Computed values

orthorhombic hafnium oxide [Pbcn], +1.5% [001] uniaxial strain, lateral dimensions fixed
functional: DD-RSH-CAM
calculated smallest direct gap: 7.478 eV
measured: unstrained HfO2 (monoclinic, P21/c): smallest direct gap = 5.61 eV (powder, 300 K, diffuse reflectance)